tetragonal ordered InSb₀.₆As₀.₄ in No. 119 by GGA-PBE → volume per atom 33.7 Å3/atom
rhombohedral Ga₄Cl₇ in No. 166, at 4 GPa by GGA-PBEsol → volume per atom 21.9 Å3/atom
orthorhombic GeSi₂O₆ in No. 21, (100)-plane biaxial strain: +2.4% by MACE-MPA-0 (machine-learned potential) → volume per atom 15.2 Å3/atom
monoclinic IrCoSi₂ in No. 4, uniaxial strain ε = -2.4% along [001] by MACE-MPA-0 (machine-learned potential) → volume per atom 12.0 Å3/atom
rhombohedral Zn₂SbBr in No. 166 by r²SCAN → volume per atom 23.6 Å3/atom
rhombohedral bismuth in No. 166 by PBE+D3 → volume per atom 35.5 Å3/atom; vs lab value: volume = 35.38 Å³/atom (diffraction)
tetragonal TiTaCo₆ in No. 123 by EAM (force field) → volume per atom 12.5 Å3/atom
orthorhombic ordered Mo₀.₇₅W₀.₂₅S₂ in No. 25, (010)-plane biaxial strain: +0.8% by CHGNet 0.3.0+D3(BJ) (machine-learned potential) → volume per atom 17.7 Å3/atom
monoclinic TaNb₂VO₁₀ in No. 6, uniaxial strain ε = -1.5% along [100] by r²SCAN+D3(BJ) → volume per atom 11.8 Å3/atom
orthorhombic ordered Mg₀.₂₅Zn₀.₇₅O in No. 25 by SCAN → volume per atom 11.8 Å3/atom
rhombohedral ordered Ga₀.₄Al₀.₆As₀.₆Sb₀.₄ in No. 160, (112̄0)-plane biaxial strain: +1% by GGA-PBEsol → volume per atom 25.7 Å3/atom
tetragonal ordered BaZr₀.₅Ti₀.₅O₃ in No. 123, at 2 GPa by PW91 → volume per atom 14.0 Å3/atom